DFT results

1. tetragonal V7Sn intermetallic (I4/mmm, #139): HSE (remark: doubtful: it includes the strain energy of another functional's geometry) formation energy -0.10 eV per atom
2. orthorhombic platinum nickel germanide (Pt5NiGe4) (Amm2, #38): r²SCAN formation energy -0.41 eV per atom
3. hexagonal barium silver gold arsenide (Ba2AgAuAs2) (P-6m2, #187): OFR2 (remark: doubtful: it includes the strain energy of another functional's geometry) formation energy -0.95 eV per atom
4. B5P2AsBiSb (P1): HSE formation energy 0.07 eV per atom
5. B19 TiPd (Pmma): PET-OMat-S (machine-learned potential) formation energy -0.55 eV per atom
6. orthorhombic WSnS3Te (Imm2, #44): r²SCAN formation energy -0.42 eV per atom
7. monoclinic LaGa3 intermetallic (C2/m, #12): LDA (remark: doubtful: it includes the strain energy of another functional's geometry) formation energy -0.63 eV per atom
8. orthorhombic zirconium antimonide (ZrSb) (Cmcm, #63): r²SCAN formation energy -0.82 eV per atom
9. orthorhombic ordered Hf0.5Zr2.5In4 (Cmmm, #65): GGA-PBEsol formation energy -0.18 eV per atom
10. orthorhombic rubidium mercury indium telluride (RbHg2InTe4) (I222, #23): GGA-PBEsol formation energy -0.38 eV per atom
11. monoclinic ruthenium palladium silicide (RuPd3Si4) (Pm, #6): GGA-PBEsol formation energy -0.66 eV per atom
12. monoclinic Zn2CdIn3P3Se3 (Cm, #8): HSE formation energy -0.56 eV per atom
13. orthorhombic ordered ZrFe4Si1.5Ge0.5 (Amm2, #38): rVV10 (remark: doubtful: it includes the strain energy of another functional's geometry) formation energy -0.37 eV per atom
14. rhombohedral Sr4Pt2Au intermetallic (R-3m, #166): HSE (remark: doubtful: it includes the strain energy of another functional's geometry) formation energy -0.70 eV per atom
15. monoclinic MgIn2Se2Te2 (C2, #5): LDA formation energy -0.57 eV per atom
16. monoclinic TaSiC2 (Cm, #8): r2SCAN+SOC (remark: doubtful: it includes the strain energy of another functional's geometry) formation energy -0.06 eV per atom
17. trigonal lead bismuth sulfide (Pb2Bi2S5) (P-3m1, #164), free-standing 2D crystal, 1 ML: LDA (remark: doubtful: it includes the strain energy of another functional's geometry) formation energy -0.49 eV per atom
18. monoclinic Hf2TiS2Se4 (C2/m, #12): r2SCAN+D3(BJ) formation energy -1.57 eV per atom
19. orthorhombic ordered Hg0.5Zn0.5Te (Pmn2_1, #31): mBEEF (remark: doubtful: it includes the strain energy of another functional's geometry) formation energy -0.38 eV per atom
20. cubic La4Po3Te (Pm-3m, #221): HSE formation energy -1.55 eV per atom
21. Be2MgZn5S8 (Amm2): MACE-MPA-0 (machine-learned potential) formation energy -0.94 eV per atom
22. orthorhombic MgH2OCl2 (Pnma, #62): HSE formation energy -1.58 eV per atom [lab value: formation enthalpy -967.4 kJ/mol (298.15 K, solution calorimetry)]
23. orthorhombic MgScPt intermetallic (Pnma, #62): PET-MAD-S 1.6 (machine-learned potential) formation energy -0.97 eV per atom
24. PdCuAu3 (Cm): r²SCAN formation energy -0.08 eV per atom